GaY$_3$Te$_2$ [Immm, #71]
functional: DFT-r2SCAN
K$_0$: 60 GPa

MgRhGe2 [Cmcm]
functional: DFT-r2SCAN
formation enthalpy: -0.41 eV/atom

Sc2GeTe4 [C2/m]
functional: DFT-HSE06
theoretical minimum direct band gap: 1.58 eV
theoretical band-gap energy (incl. SOC): 1.23 eV

CuCo$_3$Dy$_3$ [Cmcm, #63]
functional: r2SCAN+DMFT at 600 K with a fixed double counting, paramagnetic
remark: 4f levels left out; 4f moments left out
paramagnetic DMFT band gap: 0.0 eV
DMFT mass renormalization: 1.50
γ per formula unit (DMFT): 34.8 mJ/(mol K²)
max. local √⟨m_z²⟩ (DMFT): 1.43 Bohr magnetons
max. long-lived local moment m$_z$ (DMFT, PM phase): 0.38 Bohr magnetons

tungsten(VI) oxide [P4/nmm, #129], compare: elements
functional: DFT-PBEsol
PBEsol equilibrium volume: 13.89 Å^3/atom
E$_{form}$ at the PBEsol level: -2.199 eV/atom
experiment: volume 13.83 Å³/atom (diffraction); WO3 (P21/c): formation enthalpy -201.45 kcal/mol (298 K, yellow form)

SnMgGd [I4/mmm, #139], (114) facet
functional: DFT-r2SCAN
surface energy σ: 1.01 J m-2

BeLiAs [P4/nmm, #129]
functional: DD-RSH-CAM with spin-orbit coupling
theoretical bandgap: 1.62 eV

Ti$_6$CN [P$\bar{3}$1c, #163]
functional: DFT-r2SCAN
net magnetization: 0.00 Bohr magnetons per atom

Th$_4$NSe$_3$ [Cmmm, #65]
functional: DFT-r2SCAN
formation enthalpy: -1.63 eV/atom

K3FeO4 [Pnma]
functional: r2SCAN+U
remark: the magnetic order is undecided
maximum local moment m$_{max}$: 2.29 Bohr magnetons
saturation magnetisation μ_0M_s: 0.26 T
lowest energy among non-FM spin configurations, referenced to FM: 1 meV per magnetic atom

ZrMgN$_2$ [I4$_1$/amd, #141]
functional: r2SCAN, at 300 K with vibrations
r2SCAN volume at 300 K including vibrational effects: 11.58 Å^3/atom

MnNbOF₅·4H₂O [P2₁]
functional: r2SCAN+rVV10
formation enthalpy: -1.91 eV/atom

zincblende zinc sulphide [F$\bar{4}$3m, #216]
functional: r2SCAN+rVV10
elastic shear modulus: 35 GPa
modulus of elasticity in tension: 93 GPa
experiment: shear modulus 31.5 GPa (295 K, Voigt-Reuss-Hill average of measured elastic constants), Young's modulus 74.5 GPa (zinc blende)

SrNa$_2$SiS$_4$ [I$\bar{4}$2m, #121], (310) facet
functional: DFT-r2SCAN
remark: perhaps lowered by a distortion
surface energy σ: 0.51 J m-2

Ni$_2$MgO$_3$ [Immm, #71]
functional: DFT-r2SCAN
maximum local moment m$_{max}$: 1.59 Bohr magnetons
saturation magnetisation μ_0M_s: 0.00 T
lowest energy among non-FM spin configurations, referenced to FM: -118 meV per magnetic atom

CoV$_8$ [I4/mmm, #139], (001) facet
functional: DFT-r2SCAN
WF: 3.69 eV